Simulation summary

Rb2O2 [Immm] by GW (G₀W₀@r2SCAN) => calculated energy band gap 4.5 eV
BaAcScHfO$_{6}$ [#146] by DFT-r2SCAN => net spin moment 0.0 μB per atom
MgZrS$_{2}$ [#194] by DFT-PBE => volume per atom 18 Å³ per atom
RbNiPO$_{4}$ [#33] by r2SCAN+U => max. atomic moment 1.69 Bohr magnetons, saturation magnetization 0.00 T, energy of the lowest non-ferromagnetic order relative to the ferromagnetic state -4 meV per magnetic atom
ScCrWO$_{6}$ [#102] by DFT-r2SCAN => density ρ 6.31 g/cm3, E$_{coh}$ 6.40 eV atom⁻¹
SnIr$_{2}$S$_{3}$ [#4] by r2SCAN+rVV10 => net spin moment 0.0 μB per atom
ErPdB$_{4}$ [#74] by DFT-r2SCAN => volume per atom 11 Å³ per atom
CaSO$_{4}$ [#121] by DFT-HSE06 => calculated minimum direct band gap 8.40 eV, density ρ 2.96 g/cm3 [experiment: CaSO4 (anhydrite, Cmcm): density 2.95 g/cm³ (298 K)]
Rb$_{2}$CrCl$_{4}$ [#64] by r2SCAN+rVV10 => volume per atom 28 Å³ per atom [experiment: Rb2CrCl4 (I4/mmm): volume 29.78 Å³/atom (diffraction)]
KCoIO6 [P312] by r2SCAN+U => density ρ 4.10 g/cm3, energy relative to competing phases 18 meV atom⁻¹
Tl2Mn3Se4 [Ibam] by DFT-r2SCAN => max. atomic moment 4.19 Bohr magnetons, saturation magnetization 0.00 T, energy of the lowest non-ferromagnetic order relative to the ferromagnetic state -265 meV per magnetic atom
ReNF [P21/c] by DFT-r2SCAN => bulk elastic modulus 177 GPa
PdReCl$_{6}$ [#148] by r2SCAN+rVV10 => density ρ 4.63 g/cm3, energy relative to competing phases 97 meV atom⁻¹, E$_{coh}$ 3.27 eV atom⁻¹
Li$_{7}$Ag$_{5}$Sb$_{4}$ [#215] by DFT-PBE => volume per atom 19 Å³ per atom
LiMnFeO$_{3}$ [#21] by PBE+U => net spin moment 0.0 μB per atom
Ti$_{5}$Nb$_{2}$In$_{2}$B$_{10}$ [#156] by DFT-PBE => enthalpy of formation -0.8 eV atom⁻¹
SrFe2O4 [P21/m] by r2SCAN+U => volume per atom 13 Å³ per atom [experiment: SrFe2O4 (P21/c): volume 14.32 Å³/atom (diffraction)]
KCo3O6 [C2] by r2SCAN+U => calculated energy band gap 1.7 eV
Cs$_{2}$CrF$_{4}$ [#123], transition: Néel by r2SCAN+U fit to orders => Curie–Weiss temperature Θ$_{CW}$ from exchange parameters fitted to magnetic orderings -220 K, spin-wave bandwidth (total-energy mapping method) 26 meV, magnon velocity from energy mapping 15.3 km/s
TaBr2F2 [P21/c] by r2SCAN+rVV10 => max. atomic moment 0.31 Bohr magnetons, saturation magnetization 0.00 T, energy of the lowest non-ferromagnetic order relative to the ferromagnetic state -0.9 meV per magnetic atom
Mn$_{3}$Fe$_{2}$B$_{2}$ [#38] by DFT-PBE => enthalpy of formation -0.2 eV atom⁻¹
Na$_{3}$FeO$_{2}$ [#72] by DFT-r2SCAN => density ρ 3.08 g/cm3, energy relative to competing phases 119 meV atom⁻¹, E$_{coh}$ 3.47 eV atom⁻¹
SiNBr [Pca21] by r2SCAN+D4 => net spin moment 0.0 μB per atom
TeS2 [C2] by r2SCAN+rVV10 (remark: the crystal is unstable) => −ΔE$_{rxn}$ for O$_{2}$ uptake 3.71 eV per molecule
Li$_{4}$PtN$_{2}$ [#71] by DFT-HSE06 => calculated minimum direct band gap 1.68 eV
Tm4NiGe3 [Cm] by DFT-PBE => enthalpy of formation -0.7 eV atom⁻¹
FeNiB2 [Pmc21] by DFT-PBE => enthalpy of formation -0.3 eV atom⁻¹
CsSr$_{2}$NpO$_{6}$ [#160] by DFT-r2SCAN => volume per atom 18 Å³ per atom
KAlSiS$_{4}$ [#89] by DFT-r2SCAN => net spin moment 0.0 μB per atom
Li$_{2}$Si$_{2}$O$_{5}$ [#37] by DFT-r2SCAN => density ρ 2.46 g/cm3, energy relative to competing phases -2 meV atom⁻¹, E$_{coh}$ 5.80 eV atom⁻¹ [experiment: density 2.454 g/cm³ (orthorhombic)]
L12 FePt$_{3}$ by DFT-r2SCAN => volume per atom 15 Å³ per atom [experiment: volume 14.42 Å³/atom (diffraction)]
Fe$_{2}$BP$_{3}$O$_{12}$ [#176] by r2SCAN+U => bulk elastic modulus 74 GPa